Calculated properties

compound, space group, case, functional, remark, result, experiment
ZnSe (zinc monoselenide), "P63mc, #186", -, PET-MAD-S 1.6+D3(BJ) (machine-learned potential), -, volume 22.3 Å³/atom, ZnSe (F-43m): volume = 22.76 Å³/atom (diffraction)
C6H9N3S2, P21, -, SCAN0, -, calculated smallest direct gap 3.765 eV, -
Ta11Cr, Cmmm, at 4 GPa, MACE-MPA-0 (machine-learned potential), -, volume 17.3 Å³/atom, -
InPt4Mn3, "I4/mmm, #139", -, PBEsol, not the ground state, density of states within about 0.2 eV of the Fermi level 0.331 states/eV per atom; spin polarisation near the Fermi level -2.17 %; largest spin moment on one atom 3.802 μB, -
RbTaO3, Pm-3m, -, r2SCAN0, -, calculated smallest direct gap 4.912 eV, -
Cu2USr2S5, "C2/m, #12", [001] axis strained uniaxially by +2%, PBEsol+SOC, -, "largest spin moment on one atom 1.617 μB; largest orbital moment on one atom, in size 1.927 μB", -
RuMnGe, "P63/mmc, #194", -, HISS, -, net magnetic moment 1.21 μB/atom, -
Mg2Nb2O7, C2/m, -, SOGGA, doubtful: it includes the strain energy of another functional's geometry, formation energy -2.71 eV/atom, -
Fe2MnSiGe, "Pmma, #51", -, PBEsol, -, density of states within about 0.4 eV of the Fermi level 0.915 states/eV per atom; spin polarisation near the Fermi level -23.85 %; largest spin moment on one atom 2.363 μB; energy relative to the P2/m order -0.010 meV/atom, -
Pb5Y4Ge, "C2/m, #12", -, PET-MAD-S 1.6 (machine-learned potential), -, volume 28.3 Å³/atom, -
KNaSe, P4/nmm, -, HLE17, doubtful, hole mass (harmonic mean over directions) 1.343 m_e, -
ZrMn6Ge6, P6/mmm, spins parallel, rVV10, -, volume 14.6 Å³/atom, ZrMn6Ge6 (P6/mmm): volume = 14.27 Å³/atom (diffraction)